TiCoNi2Sb4 in P3m1 was studied in r2SCAN+rVV10, where its enthalpy of formation equals -0.24 eV/atom.
Within diffusion Monte Carlo on cohesion (with LDA's fixed nodes, against r2SCAN+rVV10), MgC2 in P4_2/mnm is found to have a ΔE_coh (DMC − DFT) of -0.10 eV/atom.
Within r2SCAN meta-GGA, Ba3Cu2O5 in Pmmn is found to have a maximum on-site magnetic moment of 0.47 μ_B, a μ_0M of 0.00 T and an energy by which FM order is favored over the best competing order of -64 meV per magnetic atom.
P3N5 in Pna2_1 was studied in r2SCAN meta-GGA, where its shear modulus of elasticity equals 88 GPa and its Young's modulus of elasticity equals 200 GPa.
Cu4Mn3FeIn8O20 in Pmm2 (element: Mn) was studied in PBEsol+U+V, where its average U value from linear response theory equals 7.21 eV, its mean linear-response V (metal–ligand) equals 1.28 eV and its d character of the VBM (PBEsol+U+V) equals 75 %.
MnFe5 in P6_3mc was studied in r2SCAN meta-GGA, where its B_0 equals 88 GPa.
V3O4 in P2/c was studied in r2SCAN+U, where its volume per atom equals 10.6 A^3/atom.
Within r2SCAN+rVV10, Ag3GaSnO5 in Cmc21 is found to have a net spin moment of 0.00 μB per atom.
Within r2SCAN+rVV10, Co2NbTe6 in P-3m1 is found to have a volume per atom of 24.0 A^3/atom.
Within r2SCAN meta-GGA, AgTaS3 in Cmcm is found to have a volume per atom of 18.6 A^3/atom. Measurements on it find a volume of 18.39 Å³/atom (diffraction).
VO in Pmmn was studied in r2SCAN+U, where its μ_0M equals 0.00 T and its energy by which FM order is favored over the best competing order equals -329 meV per magnetic atom.
Cr5O12 in R-3 was studied in r2SCAN+U, where its shear modulus of elasticity equals 28 GPa and its Young's modulus of elasticity equals 63 GPa.
SrC2 in C2/c was studied in HSE06 hybrid DFT, where its calculated band gap equals 3.10 eV.
Within r2SCAN meta-GGA, La2Pd3Cu2 in Cmcm is found to have an enthalpy of formation of -0.58 eV/atom.
Within the RPA on the volume (on r2SCAN's orbitals), NaFeO3 in R-3 is found to have a V_0 (RPA) of 11.08 A^3/atom.
Within a learned potential, on a structure that the potential relaxed and DFT didn't, BiInO3 in Cmc2_1 is found to have a V_MLIP (MLIP-relaxed geometry, not DFT-relaxed) of 13.66 A^3/atom, a ΔE_f with both energy and relaxation from an ML potential instead of DFT of -1.491 eV/atom and an energy relative to competing phases from a machine-learning potential, on a geometry optimized with the potential but not with DFT of 60 meV per atom. In the lab, BiInO3 (Pna21) shows a volume of 13.99 Å³/atom (diffraction).